Calculated properties

| compound | symmetry | functional | remark | result | expt. |
|---|---|---|---|---|---|
| ordered Hf0.5Zr0.5Ir | Cmcm | r²SCAN | - | N(EF) with SOC 0.33 per eV per atom; binding energy per atom relative to free atoms (SOC included) 7.07 eV/atom | - |
| RbPb2F5 | Immm | r²SCAN | - | minimum Pb–F interatomic distance 2.29 angstrom; minimum Rb–F interatomic distance 3.06 angstrom | - |
| Co2 N1 P2 Sr2 | C2/m | r²SCAN | With all its spins parallel, the crystal lies 22 meV per spin above this order in r2SCAN, which is far less than in the model. So its spins don't follow the model, and none of these values can be relied on | mean local plus induced spin moment per Co atom 1.26 μ_B | - |
| Ag1 Cu1 In1 Mg1 | F-43m | r²SCAN | - | second-order elastic constant C11 102 GPa; second-order elastic constant C12 78.8 GPa; second-order elastic constant C44 60.6 GPa | - |
| Cd2 F5 Na1 | Cmcm | r²SCAN | - | average net Bader charge per Na atom 0.91 e; average net Bader charge per Cd atom 1.50 e; average net Bader charge per F atom -0.78 e | - |
| Ba1 Ca2 Ga2 Mg2 | R-3m | r²SCAN | - | calculated Eg 0.0 eV | - |
| In2 S4 Zn1 | R3m | r2SCAN+rVV10 | - | hole effective mass in the ab plane 0.54 m_e | - |
| Tl3Mn2USe6 | C2/m | r2SCAN+rVV10 | - | electron DOS effective mass 1.7 m_e; effective DOS Nc (T = 300 K) 5.4e+19 cm⁻³; gap to the next-higher conduction band in the same spin channel 0.07 eV; spin splitting between the conduction band edges 0.50 eV; effective mass of holes 0.83 m_e; density-of-states mass md* for holes 1.0 m_e | - |
| Bi1 Zr3 | I-4 | r²SCAN | - | average net Bader charge per Zr atom 0.59 e; average net Bader charge per Bi atom -1.76 e | - |
| InZrS2 | P-3m1 | r²SCAN | - | heat of formation -1.3 eV/atom | - |
| Cr1 Ge2 Li1 O6 | C2/c | r2SCAN+U | - | average Bader volume of Li 3.5 Å^3; average Bader volume of Cr 7.8 Å^3; average Bader volume of Ge 7.4 Å^3; average Bader volume of O 14.2 Å^3 | - |
| Bi2 O3 | Pbcn | r²SCAN | - | volume 18 Å^3/atom | Bi2 O3 (P-421c): volume 16.91 Å³/atom (diffraction) |
| SrCa3Sn12 | P4/mmm | r²SCAN | metallic, and in good metals electrons carry most of the heat | K/μ 1.84; longitudinal acoustic velocity 3.65 km/s; transverse sound velocity 2.05 km/s; vm 2.28 km/s; ΘD 226 K; minimum lattice thermal conductivity 0.48 W/(m K) | - |
| Ca5Pd6Sn | Immm | r²SCAN | - | Pd 4d electron count per atom (filled states) 9.6; occupied Pd 4d band center relative to the Fermi level -2.88 eV; Sn 5s electron count per atom (filled states) 1.5; occupied Sn 5s band center relative to the Fermi level -7.75 eV; Sn 5p electron count per atom (filled states) 3.1; occupied Sn 5p band center relative to the Fermi level -3.23 eV | - |
| F1 Hf1 K1 Se2 | P21/m | r2SCAN+rVV10 | - | heat of formation -2.2 eV/atom | - |
| Al1 Ru1 Zr1 | Cmcm | r²SCAN | - | ε2 at 0.5 eV excluding the intraband (Drude) term 61; ε2 at 0.75 eV excluding the intraband (Drude) term 31; ε2 at 1 eV excluding the intraband (Drude) term 21; ε2 at 1.25 eV excluding the intraband (Drude) term 17; ε2 at 1.5 eV excluding the intraband (Drude) term 17; ε2 at 2 eV excluding the intraband (Drude) term 18 | - |
| Eu1 In4 Pt1 | Cmcm | r²SCAN | - | Eu 5d electron count per atom (filled states) 1.8; occupied Eu 5d band center relative to the Fermi level -2.79 eV; Eu 4f electron count per atom (filled states) 6.8; occupied Eu 4f band center relative to the Fermi level -0.42 eV; Pt 5d electron count per atom (filled states) 9.0; occupied Pt 5d band center relative to the Fermi level -3.54 eV | - |
| Ba3 Bi1 Sb1 | P21/c | r2SCAN+rVV10 | - | dE_g/dP -34.7 meV/GPa; calculated change in band gap per unit volumetric strain 0.70 eV; calculated direct band gap deformation potential ∂Eg,dir/∂ln V -0.14 eV; bulk modulus of elasticity 20.1 GPa | - |
| O4 Pa2 Se1 | R-3m | r2SCAN shifted to the HSE06 gap + spin-orbit coupling | - | calculated energy difference ΔE (absorption onset minus band gap) 0.14 eV; direct absorption onset at α = 10 μm⁻¹ 1.95 eV; linear absorption coefficient (direct transitions, 589 nm) 14 per μm; limiting efficiency of a 0.5-micrometre-thick solar cell based on the direct absorption spectrum 27.8 % | - |
| Ca2Ir2GaSn3 | Cm | r²SCAN | - | absorption cross section per unit volume of a small sphere in water from 400 to 700 nm 18 μm²/μm³; absorption cross section per unit volume of a small sphere in water from 700 to 1350 nm 6.8 μm²/μm³ | - |
| Ag8 Y3 | C2/m | r²SCAN | - | real relative permittivity (n² − k²) at 633 nm -4.8; imaginary part of the dielectric constant at a wavelength of 633 nm 13 | - |
| Cs3BiF | P21/c | r2SCAN+rVV10 | - | Bi-site Vzz 97.1 ×10²¹ V/m²; quadrupole asymmetry parameter for bismuth 0.20; abs(CQ) for Bi 991 MHz; highest NQR transition frequency for Bi 165 MHz; F-site Vzz -0.81 ×10²¹ V/m²; quadrupole asymmetry parameter for fluorine 0.80 | - |
| Ag1 Cl6 Hf1 K1 | P-31c | r2SCAN+rVV10 | - | hole effective mass in the ab plane 13 m_e | - |
| VSbF10 | P-1 | HSE06 | - | calculated smallest valence-to-conduction band separation at the same k-point 4.59 eV; calculated SOC-corrected band gap 4.59 eV; calculated direct band gap with SOC 4.59 eV | - |
| Cd1 O6 Ra2 Ru1 | Fm-3m | r²SCAN | - | average Bader volume of Ra 24.8 Å^3; average Bader volume of Cd 13.2 Å^3; average Bader volume of Ru 9.2 Å^3; average Bader volume of O 12.7 Å^3 | - |
| Ag1 F7 Ir1 | Pnma | r2SCAN shifted to the HSE06 gap | - | refractive index at 589 nm for light polarized along a 6.08; refractive index at 589 nm for light polarized along b 1.70; real part of the refractive index for E ∥ c at 589 nm 1.17 | - |
| TaRh8 | I4/mmm | r²SCAN | metallic, and in good metals electrons carry most of the heat | K/μ 1.84; longitudinal acoustic velocity 6.02 km/s; transverse sound velocity 3.38 km/s; vm 3.76 km/s; ΘD 464 K; minimum lattice thermal conductivity 1.2 W/(m K) | - |
| Ba2SrCu3F14 | C2/c | r²SCAN | - | Ba 5p electron count per atom (filled states) 6.0; barium 5p band centre (filled states only, valence band top at zero) -10.49 eV; Cu 3d electron count per atom (filled states) 8.8; copper 3d band centre (filled states only, valence band top at zero) -3.68 eV; F 2p electron count per atom (filled states) 5.7; fluorine 2p band centre (filled states only, valence band top at zero) -3.47 eV | - |
| Ag1 F9 O2 W2 | P2/c | HSE06 | - | calculated Eg 4.8 eV | - |
| TlCaCuCl4 | P21/m | r2SCAN+rVV10 | - | average net Bader charge per Tl atom 0.77 e; average net Bader charge per Ca atom 1.60 e; average net Bader charge per Cu atom 0.61 e; average net Bader charge per Cl atom -0.74 e | - |
| Al1 B2 Hf2 Rh5 | P4/mbm | r²SCAN | - | minimum Rh–B interatomic distance 2.22 angstrom; minimum Hf–B interatomic distance 2.59 angstrom; minimum Rh–Al interatomic distance 2.62 angstrom | - |
| Co2 Gd1 In1 | Pmma | r²SCAN | - | fractional change in magnetic moment per fractional change in volume 0.24; bulk modulus of elasticity 91.6 GPa | - |